With LDA, we obtain for RuSi (P4/nmm) a volume per atom of 12.8 A^3/atom.
With PET-OMat-S (machine-learned potential), we obtain for full-Heusler Co$_{2}$GaMn a volume per atom of 11.5 A^3/atom.
Calculations on Ta3Sc2Zn (P4/mmm) with vdW-DF3-opt2 yield a volume per atom of 18.3 A^3/atom.
With r²SCAN+D3(BJ), we obtain for chalcopyrite As$_{2}$CdSn (I$\bar{4}$2d) (uniaxial strain ∥ [110]: +1%) a volume per atom of 28.0 A^3/atom.
With HSE03, we obtain for tetragonal Co$_{2}$NiPdZr$_{8}$ (P422) a volume per atom of 18.6 A^3/atom.
Calculations on tetragonal Al$_{2}$CuNiRu (I4mm) (uniaxial strain ∥ [110]: +1.2%) with SevenNet-l3i5 (machine-learned potential) yield a volume per atom of 12.7 A^3/atom.
Calculations on tetragonal BaCa$_{2}$OP$_{2}$Sr (I4mm) (uniaxial strain ∥ [001]: +0.5%) with PBEsol yield a volume per atom of 24.0 A^3/atom.
With LDA, we obtain for tetragonal Ir$_{2}$RhV (P4/mmm) ((110) biaxial strain, ε = +1%) a volume per atom of 13.5 A^3/atom.
Calculations on tetragonal MgNScZr$_{2}$ (P4/mmm) with optB88-vdW yield a volume per atom of 18.3 A^3/atom.
With HSE06, we obtain for tetragonal GaGeV$_{4}$ (P4/mmm) ((001) biaxial strain, ε = +2%) a volume per atom of 13.8 A^3/atom.
Calculations on monoclinic ordered PbSe$_{0.2}$Te$_{0.8}$ (C2/m) ((010) biaxial strain, ε = +1%) with LDA yield a volume per atom of 32.2 A^3/atom.
Calculations on tetragonal O$_{2}$Sn (I$\bar{4}$) with HSE06 yield a volume per atom of 24.5 A^3/atom. Experiment gives O2Sn (P42/mnm) a volume of 11.97 Å³/atom (diffraction).